Simulation summary

With HSE06+D3, we obtain for PbSb₃OSe₃SF [C2/m] a volume of 23 Å^3/atom.

With r2SCAN+rVV10, we obtain for Sm₁₂Ni₂₇Sb₂₀ [Pmm2] a volume of 18 Å^3/atom.

Calculations on TeO2 [P212121] with r2SCAN+rVV10 yield a volume of 15 Å^3/atom. Experiment gives it a volume of 15.23 Å³/atom (diffraction).

With DFT (r2SCAN), we obtain for WC-type OsB a volume of 10 Å^3/atom.

With DFT (r2SCAN), we obtain for Cu₄InSn [F4̄3m] a volume of 15 Å^3/atom.

Calculations on LiAuGa₂ [Fm3̄m] with DFT (r2SCAN) yield a volume of 16 Å^3/atom.

Calculations on Mg14Ti7O12N9 [P-3m1] with DFT (r2SCAN) yield a volume of 9 Å^3/atom.

Calculations on LaGaGeO₅ [Pbam] with DFT (r2SCAN) yield a volume of 12 Å^3/atom.

Calculations on Cu₂ZnSiTe₄ [I4̄2m] with HSE06+D3 yield a volume of 26 Å^3/atom.

With r2SCAN+rVV10, we obtain for HfPtSb [F-43m] a volume of 22 Å^3/atom.

Calculations on CaGeSi [P6̄m2] with DFT (r2SCAN) yield a volume of 22 Å^3/atom.

With DFT (r2SCAN), we obtain for PdAgAu2 [P4/mmm] a volume of 17 Å^3/atom.

With r2SCAN+rVV10, we obtain for NaCa2N [P-3m1] a volume of 27 Å^3/atom.

With DFT (PBEsol), we obtain for TiOs₂Be [Fm3̄m] a volume of 13 Å^3/atom.

With DFT (r2SCAN), we obtain for Y4NbN5 [C2/m] a volume of 14 Å^3/atom.

Calculations on BeTa2O6 [P42/mnm] with DFT (r2SCAN) yield a volume of 10 Å^3/atom.

Calculations on GeSbAsTe [R3m] with r2SCAN+rVV10 yield a volume of 27 Å^3/atom.

With DFT (r2SCAN), we obtain for Ba₂GeAs₂P₂ [I2₁2₁2₁] a volume of 28 Å^3/atom.

With DFT (r2SCAN), we obtain for Cu₂BN [R3m] a volume of 12 Å^3/atom.

Calculations on 1T-MoTe2 [P-3m1] with vdW-DF3-opt2 yield a volume of 25 Å^3/atom. In the lab, MoTe2 (P63/mmc) shows a volume of 24.96 Å³/atom (diffraction).

With HSE06+D3, we obtain for Zn₂SbI [I4̄2d] a volume of 30 Å^3/atom.

Calculations on La₂NiP₂ [P6₃/mmc] with DFT (r2SCAN) yield a volume of 22 Å^3/atom.

Calculations on Hf3RuOs2 [Cmmm] with DFT (r2SCAN) yield a volume of 17 Å^3/atom.

Calculations on Mn₃TiO₈ [P1̄] with r2SCAN+U yield a volume of 10 Å^3/atom.